Simulation summary

Task: estimate the HSE06 result for hexagonal AuAgCs₂Te₂ (P6̄m2, #187).
Answer: calculated minimum vertical band gap 0.290 eV

Q: What does HSE12 give for Cd2SSe (P-4m2)?
A: The calculated minimum vertical band gap is 2.007 eV.

Q: What does GLLB-SC give for tetragonal MgBa₂S₂Br₂ (I4/mmm, #139)?
A: The calculated minimum vertical band gap is 5.028 eV.

Task: estimate the PBEsol result for orthorhombic ScSbO₄ (Cmmm, #65).
Answer: calculated minimum vertical band gap 1.538 eV

Task: estimate the TASK result for orthorhombic CuPtAsS₂ (Cmc2₁, #36) (on the lattice of PtCuPS2) (remark: doubtful: the gap is so narrow that the bands may be crossed or inverted).
Answer: calculated minimum vertical band gap 0.941 eV

In the lab, unstrained GeSe (Pnma) shows a smallest direct gap of 1.15 eV (single crystal, room-temperature absorption).
Q: What does optB86b-vdW give for orthorhombic GeSe (-1% biaxial strain in the (001) plane)?
A: The calculated minimum vertical band gap is 0.844 eV.

Task: estimate the HISS result for TlInZnSiTe4 (I222) (+1.5% uniaxial strain along [100]).
Answer: calculated minimum vertical band gap 0.719 eV, total energy per atom referenced to zero strain 1.264 meV/atom and uniaxial stress (tension positive) 0.876 GPa

Task: estimate the HSE06 result for InAl2BP4 (R3m) (at 4 GPa).
Answer: calculated minimum vertical band gap 0.919 eV

Q: What does HSE06 give for tetragonal Al₂GaIn₂N₅ (I4̄m2, #119)?
A: The calculated minimum vertical band gap is 2.157 eV.

Task: estimate the r2SCAN+SOC result for BeZnCd4S6 (Cm).
Answer: calculated minimum vertical band gap 2.164 eV

Q: What does LDA give for orthorhombic SiTe (Cmc2₁, #36) (-3% biaxial strain in the (010) plane) (remark: doubtful: the gap is so narrow that the bands may be crossed or inverted)?
A: The calculated minimum vertical band gap is 0.119 eV.

Task: estimate the DD-r2SCANH result for monoclinic KNO₂ (C2, #5).
Answer: calculated minimum vertical band gap 7.864 eV

Task: estimate the vdW-DF-cx result for monoclinic TiPb₂F₈ (C2/m, #12).
Answer: calculated minimum vertical band gap 3.013 eV

Task: estimate the HSE06 result for In3GaP3Sb (R3m) (+1.5% uniaxial strain along [1-100]).
Answer: calculated minimum vertical band gap 0.644 eV, total energy per atom referenced to zero strain 1.766 meV/atom and uniaxial stress (tension positive) 1.433 GPa

Task: estimate the r2SCANh result for Sc2InN3 (Immm).
Answer: calculated minimum vertical band gap 2.801 eV

Task: estimate the SOGGA11-X result for orthorhombic Al₄PAs₃ (Pmm2, #25) (-3% uniaxial strain along [001]).
Answer: calculated minimum vertical band gap 3.613 eV

Q: What does LDA give for rhombohedral TeO₃ (R3̄c, #167)?
A: The calculated minimum vertical band gap is 1.459 eV.

When unstrained GeO2 (rutile, P42/mnm) is measured, the band gap is 4.68 eV.
Task: estimate the HSE06 result for cristobalite-type GeO₂ (P4₁2₁2, #92) (+1.5% uniaxial strain along [100]).
Answer: calculated minimum vertical band gap 5.532 eV

Q: What does GW (G₀W₀@PBEsol) give for tetragonal TiPbO₃ (+1% uniaxial strain along [100])?
A: The calculated minimum vertical band gap is 3.818 eV.

Task: estimate the r2SCAN+rVV10 result for rhombohedral Cd₂SeTe (R3m, #160) (+2% uniaxial strain along [0001]).
Answer: calculated minimum vertical band gap 0.511 eV

Task: estimate the HSE06 result for monoclinic SbNO (Cc, #9) (-0.5% biaxial strain in the (001) plane).
Answer: calculated minimum vertical band gap 3.146 eV, total energy per atom referenced to zero strain 0.124 meV/atom and mean in-plane normal stress in the tension-positive convention -0.178 GPa

Q: What does MS2 give for orthorhombic InB₄N₅ (Imm2, #44)?
A: The calculated minimum vertical band gap is 2.537 eV.

Measurements on unstrained AlCuS2 (I-42d) find a band gap of 3.5 eV (optical absorption and thermoreflectance).
Q: What does HISS give for chalcopyrite AlCuS₂ (+3% uniaxial strain along [001])?
A: The calculated minimum vertical band gap is 3.787 eV.

Q: What does LDA give for Ga3Al4P7 (R3m) (on the lattice of Ga3Al4As7)?
A: The calculated minimum vertical band gap is 1.129 eV.

Measurements on unstrained Al2Sr3O6 (Pa-3) find a band gap of 6.3 eV.
Q: What does HSE06 give for tetragonal Al₂Sr₃O₆ (I4/mmm, #139) (+1.6% biaxial strain in the (001) plane, other dimensions held)?
A: The calculated minimum vertical band gap is 3.971 eV.

Q: What does GW (G₀W₀@HSE06) give for MgIn2SnAs4 (I-42m)?
A: The calculated minimum vertical band gap is 1.042 eV.

Q: What does HSE06+D3(BJ) give for monoclinic PbCa₂Br₆ (C2/m, #12) (+1.2% biaxial strain in the (001) plane)?
A: The calculated minimum vertical band gap is 4.274 eV, the total energy per atom referenced to zero strain is 0.976 meV/atom and the mean in-plane normal stress in the tension-positive convention is 0.399 GPa.

Task: estimate the HSE06 result for tetragonal TlMgSb (P4/nmm, #129).
Answer: calculated minimum vertical band gap 1.265 eV

Task: estimate the LDA result for trigonal Zn₂MgS₃ (P3m1, #156).
Answer: calculated minimum vertical band gap 2.453 eV

In the lab, GaLiO2 (Pna21) shows a band gap of 5.2 eV.
Q: What does HSE06 give for tetragonal GaLiO₂ (I4̄2d, #122)?
A: The calculated minimum vertical band gap is 5.077 eV.

Q: What does HLE17 give for rhombohedral ScGeSbSe₄ (R3m, #160)?
A: The calculated minimum vertical band gap is 0.497 eV.

Task: estimate the revM06 result for Mg2C (Fm-3m).
Answer: calculated minimum vertical band gap 3.978 eV